| Crystal | Symmetry | System | Method | Remark | Result | measured |
|---|---|---|---|---|---|---|
| Li₃WO₃F₃ | I4̄m2, tetragonal | - | r2SCAN+rVV10 | - | formation energy from the elements -2.8 eV per atom | - |
| Th₂SbTe | P4/mmm, tetragonal | - | r2SCAN | - | total magnetic moment per atom 0.0 μ_B/atom | - |
| Y₂Br₃ | C2/m, monoclinic | - | r2SCAN+rVV10 | - | formation energy from the elements -1.8 eV per atom | - |
| PbGeO₄ | Cmmm, orthorhombic | - | r2SCAN | - | volume per atom 12 Å³ per atom | - |
| SrNi | P6₃/mmc, hexagonal | - | r2SCAN | - | total magnetic moment per atom 0.2 μ_B/atom | - |
| La₆Co₁₃Sn | I4/mcm, tetragonal | - | r2SCAN | - | formation energy from the elements -0.1 eV per atom | - |
| ThSnPo | P4/nmm, tetragonal | - | r2SCAN+rVV10 | - | volume per atom 31 Å³ per atom | - |
| NaNdO₂ | I4₁/amd, tetragonal | - | r2SCAN | - | formation energy from the elements -2.9 eV per atom | - |
| Fe₂H | P4̄m2, tetragonal | - | r2SCAN | - | volume per atom 9 Å³ per atom | - |
| CaMnO₂ | R3̄m, rhombohedral | - | r2SCAN+U | - | formation energy from the elements -2.6 eV per atom | - |
| Li₃Ag₂FeCl₈ | P3̄m1, trigonal | - | r2SCAN+U | - | ρ 3.18 g cm⁻³; energy relative to the most stable decomposition products 52 meV per atom | - |
| SrSmFeO4 | I4mm | - | r2SCAN+U | 4f moments left out | total magnetic moment per atom 0.0 μ_B/atom | - |
| GeP | Fm-3m | - | r2SCAN+rVV10 | - | volume per atom 17 Å³ per atom | GeP (C2/m): volume 20.75 Å³/atom (90 K, diffraction) |
| NaNi2F6 | Imm2 | - | r2SCAN+U | - | ρ 3.97 g cm⁻³; energy relative to the most stable decomposition products 50 meV per atom; total DOS at the Fermi energy 0.15 per eV per atom | - |
| Ca₄PbO₅ | C2/m, monoclinic | - | r2SCAN+rVV10 | - | volume per atom 14 Å³ per atom | - |
| KLi₂Be₃P₃ | P2₁/m, monoclinic | - | r2SCAN+rVV10 | - | computed Eg (direct) 1.70 eV | - |
| MnF₂ | Pnma, orthorhombic | - | r2SCAN+U | - | ρ 4.34 g cm⁻³; energy relative to the most stable decomposition products 14 meV per atom | MnF2 (tetragonal, P42/mnm): density 3980 kg/m³ (298 K) |
| Li₂ThP₂ | P3̄m1, trigonal | start: r²SCAN | GW (G₀W₀@r2SCAN) | - | computed VBM–CBM gap 1.7 eV | - |
| LiLa2FeO6 | C2/m | - | r2SCAN | - | volume per atom 11 Å³ per atom | - |
| RbAg₃Se₂ | C2/m, monoclinic | - | r2SCAN+rVV10 | - | Debye average elastic wave velocity (vm) 1.66 km s⁻¹; maximum speed of sound in any direction 3.36 km s⁻¹; minimum sound velocity over all directions 1.02 km s⁻¹; polycrystalline acoustic impedance 19.1 MRayl; κ_min (Cahill, 300 K) 0.38 W m⁻¹ K⁻¹ | - |
| wurtzite LiF | - | - | HSE06 | - | volume per atom 10 Å³ per atom | LiF (Fm-3m): volume 8.17 Å³/atom (diffraction) |
| CuMnO₂ | C2/m, monoclinic | - | r2SCAN | - | ρ 5.46 g cm⁻³; cohesive energy Ec 4.72 eV per atom | density 5.3 g/cm³ (crednerite) |
| Fe₆ZnGa | Fm3̄m, cubic | - | r2SCAN | - | volume per atom 12 Å³ per atom | - |
| Cs₂CaBrCl₃ | Cmcm, orthorhombic | - | HSEsol | - | computed VBM–CBM gap 5.9 eV | - |
| HgVO₃ | C2/m, monoclinic | - | r2SCAN | - | volume per atom 15 Å³ per atom | - |
| Bi₂ThO₄F₂ | I4/mmm, tetragonal | - | r2SCAN | - | volume per atom 15 Å³ per atom | - |
| Ge₂H₃ICl₂ | P1, triclinic | - | rev-vdW-DF2 | - | volume per atom 23 Å³ per atom | - |
| Ir₁₀Pd₄P₅ | P4/mmm, tetragonal | without spin polarization | r2SCAN | - | volume per atom 14 Å³ per atom | - |
| Ca₂Ag | Pnma, orthorhombic | - | r2SCAN | - | total magnetic moment per atom 0.0 μ_B/atom | - |
| TlCaF₅ | P4/nbm, tetragonal | - | r2SCAN | - | ρ 6.68 g cm⁻³; cohesive energy Ec 4.14 eV per atom | - |
| Zn₂Mn₃O₈ | C2/m, monoclinic | - | PBE | - | formation energy from the elements -1.6 eV per atom | - |
| SrRh2Bi2 | P3221 | - | PBEsol | - | volume per atom 26 Å³ per atom | - |